{"formula": "trigonal In2GaAsSb2", "sg": "P3m1", "case": "at 1.5 GPa", "xc": "PBE", "remark": "without LO-TO splitting", "maximum zone-center phonon frequency (no LO-TO splitting) [cm⁻¹]": 210}
{"formula": "cubic platinum", "sg": "Fm-3m", "xc": "rSCAN", "mean atomic volume [Å^3/atom]": 15, "expt.": "volume = 15.09 Å³/atom (diffraction)"}
{"formula": "rock-salt silicon carbide", "sg": "Fm-3m", "xc": "WC", "density of states N(E) averaged over approximately EF ± 0.2 eV [states/eV per atom]": 0.142}
{"formula": "Al2SeS", "case": "2D form", "xc": "PBE", "hole effective mass mh* harmonically averaged over directions [m_0]": 2.628}
{"formula": "trigonal CaMn2SbBi", "sg": "P3m1", "case": "+1.6% uniaxial strain along [11-20]", "xc": "PBEsol", "remark": "doubtful", "density of states N(E) averaged over approximately EF ± 0.2 eV [states/eV per atom]": 0.308}
{"formula": "orthorhombic CrCoB2", "sg": "Amm2", "xc": "PBE", "formation energy per atom [eV/atom]": -0.4}
{"formula": "rock-salt MgSe", "sg": "Fm-3m", "case": "+1.5% uniaxial strain along [110]", "xc": "HSE06@PBE", "calculated smallest direct gap [eV]": 3.206, "expt.": "unstrained MgSe (zinc blende, F-43m): band gap = 4.05 eV (300 K)"}
{"formula": "orthorhombic indium(I) chloride", "sg": "Cmcm", "case": "+2.4% uniaxial strain along [010]", "xc": "HSE06@PBE", "calculated smallest direct gap [eV]": 1.544}
{"formula": "trigonal Ir2TlPb2", "sg": "P-3m1", "xc": "PET-OMat-S (machine-learned potential)", "lowest q = 0 optical phonon frequency ν_opt (minus sign if imaginary) [cm⁻¹]": 47.13}
{"formula": "rhombohedral AlBNAs", "sg": "R3m", "case": "on the lattice of AlBNP", "xc": "PBEsol", "remark": "without LO-TO splitting", "maximum zone-center phonon frequency (no LO-TO splitting) [cm⁻¹]": 915}
{"formula": "tetragonal SnSi4C5", "sg": "I-4m2", "xc": "PBE", "compression modulus [GPa]": 191}
{"formula": "HfTiGe2", "sg": "Pmma", "xc": "MACE-MPA-0 (machine-learned potential)", "formation energy per atom [eV/atom]": -0.4}
{"formula": "perovskite rubidium manganese fluoride", "case": "+2.4% biaxial strain in the (001) plane", "xc": "CHGNet 0.3.0+D3(BJ) (machine-learned potential)", "mean atomic volume [Å^3/atom]": 16}
{"formula": "NaPSeTe", "sg": "P3m1", "xc": "HSE06@PBE", "calculated smallest direct gap [eV]": 0.332}
{"formula": "cubic Sc3InN4", "sg": "Pm-3m", "case": "on the lattice of Sc3TiN4", "xc": "PET-MAD-S 1.6 (machine-learned potential)", "lowest q = 0 optical phonon frequency ν_opt (minus sign if imaginary) [cm⁻¹]": 181.5}
{"formula": "wurtzite zinc sulfide", "xc": "PBEsol", "VRH shear modulus G [GPa]": 33.99, "Hill Young's modulus EH [GPa]": 89.23, "elastic stiffness constant C11 [GPa]": 127.0, "elastic stiffness constant C12 [GPa]": 60.48, "elastic stiffness constant C13 [GPa]": 47.02, "expt.": "shear modulus = 33.3 GPa (single crystal), Young's modulus = 87.3 GPa (single crystal), C11 = 131.2 GPa, C12 = 66.3 GPa, C13 = 45 GPa (wurtzite (2H), single crystal, 298 K)"}
{"formula": "GaPbTe", "sg": "R-3m", "case": "-1.5% biaxial strain in the (0001) plane", "xc": "rev-vdW-DF2", "unit-cell edge length a [Å]": 3.902, "c-axis lattice parameter [Å]": 43.12, "density [g/cm3]": 7.087, "mean nearest-neighbour distance [Å]": 2.730, "shortest center-to-vertex distance in the Ga coordination polyhedron [Å]": 2.660, "largest Ga–ligand distance in the first coordination shell [Å]": 2.870}
{"formula": "monoclinic Ta2Nb4C3", "sg": "C2/m", "case": "C2/m order with 50% unlike pairs", "xc": "r2SCAN", "formation energy per atom [eV/atom]": -0.7}
{"formula": "triclinic Hf2ZrSi3O12", "sg": "P1", "xc": "SevenNet-l3i5+D3(BJ) (machine-learned potential)", "compression modulus [GPa]": 38}
{"formula": "orthorhombic Fe2PtNi", "sg": "Pmm2", "xc": "PET-OMat-S (machine-learned potential)", "lowest q = 0 optical phonon frequency ν_opt (minus sign if imaginary) [cm⁻¹]": 102.7}
{"formula": "tetragonal IrCu2", "sg": "I4/mmm", "case": "-1.5% biaxial strain in the (110) plane", "xc": "LDA", "mean atomic volume [Å^3/atom]": 12}
{"formula": "monoclinic aluminum sulfide", "sg": "Cc", "case": "on the lattice of Ga2S3", "xc": "HSE06@PBE", "calculated E_gap [eV]": 3.9, "expt.": "unstrained Al2S3 (wurtzite): band gap = 4.1 eV (298 K)"}
{"formula": "InGa2AlO6", "sg": "R3", "case": "-1.5% uniaxial strain along [0001]", "xc": "PBEsol", "strain energy per atom [meV per atom]": 2.066, "uniaxial stress (tension positive) [GPa]": -3.884}
{"formula": "Li2PdAl", "sg": "F-43m", "xc": "PBEsol", "density [g/cm3]": 4.399, "mean nearest-neighbour distance [Å]": 2.623, "unit-cell edge length a [Å]": 6.059, "average Pd-site bond length (8 nearest neighbors) [Å]": 2.623, "expt.": "a = 6.033 Å (diffraction)"}